DFT results

compound  symmetry  system  lab value  method  remark  result
LiZr3  Pmmn  -  -  SevenNet-l3i5 (machine-learned potential)  -  volume 21 Å^3/atom
Hf2SnGeO8  C222  -  -  HSE06  -  calculated minimum direct band gap 4.845 eV
Na2HgSiS4  I-42m  -4.5% uniaxial strain along [110], other dimensions held  -  r²SCAN  -  strain energy per atom 12.25 meV per atom; uniaxial stress (tension positive) -3.643 GPa
BeS  P42/mnm  -  BeS (F-43m): formation enthalpy -233 kJ/mol (298 K, thermochemical tables)  HSE06  doubtful: it includes the strain energy of another functional's geometry  E_form -1.1 eV atom⁻¹
double perovskite NaLa2TaO6  -  -  -  HSE06  -  calculated band-gap energy 5.7 eV
Cu2Ag3  Immm  -  -  PBEsol  -  E_form 0.1 eV atom⁻¹
Ti3Rh  Cmcm  -  -  optPBE-vdW  -  volume 16 Å^3/atom
YTiRu2  P4/mmm  -  -  PET-OMat-S (machine-learned potential)  -  volume 17 Å^3/atom
AgBC4P2N2  Cmm2  -  -  AM05  -  ⟨ε∞⟩ 3.205; long-wavelength index of refraction (isotropic average) 1.790
Sc4HfZrIn2  I4/mmm  -  -  HSE06  -  volume 23 Å^3/atom
HfPd2  P6/mmm  -  -  HISS  -  average DOS within approximately ±0.2 eV of the Fermi level 0.673 states/eV per atom; average vF 5.765 10⁵ m/s
CdHgZn3Se5  R3m  -  -  PBEsol  -  arithmetic mean of the Voigt and Reuss shear moduli 21.08 GPa; modulus of elasticity (Hill average) 56.38 GPa; elastic stiffness coefficient c11 84.42 GPa; elastic stiffness coefficient c12 44.30 GPa; elastic stiffness coefficient c13 39.46 GPa
CsCuS  P6_3/mmc  -  -  PBEsol  -  lowest zone-center optical phonon frequency (negative if imaginary) 47.21 cm^-1; isotropic average of the lattice thermal conductivity tensor at room temperature 2.593 W/m-K; in-plane (⊥ c) lattice thermal conductivity at room temperature 3.036 W/m-K; lattice thermal conductivity in the c direction at room temperature 1.706 W/m-K; lattice thermal conductivity (κxx + κyy + κzz)/3 at room temperature with one isotope per element 2.610 W/m-K
LiScSn2O6  R3  +2.4% uniaxial strain along [0001]  -  LDA  -  strain energy per atom 3.480 meV per atom; uniaxial stress (tension positive) 4.141 GPa
KLuO2  P6_3/mmc  -  -  LDA  doubtful: it includes the strain energy of another functional's geometry  E_form -3.1 eV atom⁻¹
Al2Ag2Se3S  Cm  at 2 GPa  -  PBEsol  doubtful  static dielectric constant 20
PbCd2Se3  Imm2  -  -  SCAN  -  volume 32 Å^3/atom
Ca2Rh3As  R-3m  +0.5% biaxial strain in the (0001) plane  -  mBEEF  -  calculated band-gap energy 0.0 eV
BaSrCaFeO6  F-43m  -  -  r²SCAN  -  E_form -2.4 eV atom⁻¹
Al3GaSnAs2Se  Cm  -  -  HSE06  -  calculated band-gap energy 1.4 eV
Ca6S5Se  C2/m  at 8 GPa  -  r²SCAN  -  lowest zone-center optical phonon frequency (negative if imaginary) 139.8 cm^-1; ⟨ε∞⟩ 4.940; long-wavelength index of refraction (isotropic average) 2.223
VSnS2Se2  P-3m1  +2% biaxial strain in the (0001) plane, other dimensions held  -  rVV10  -  mean nearest-neighbour (NN) spacing 2.599 Å; min. S–1NN distance 2.614 Å; longest center-to-vertex distance in the S coordination polyhedron 2.614 Å
Zn2BiSbO6  R-3  -  -  HISS  -  calculated minimum direct band gap 4.422 eV
RbSbO2  C2/c  -  -  MS0  -  E_form -1.6 eV atom⁻¹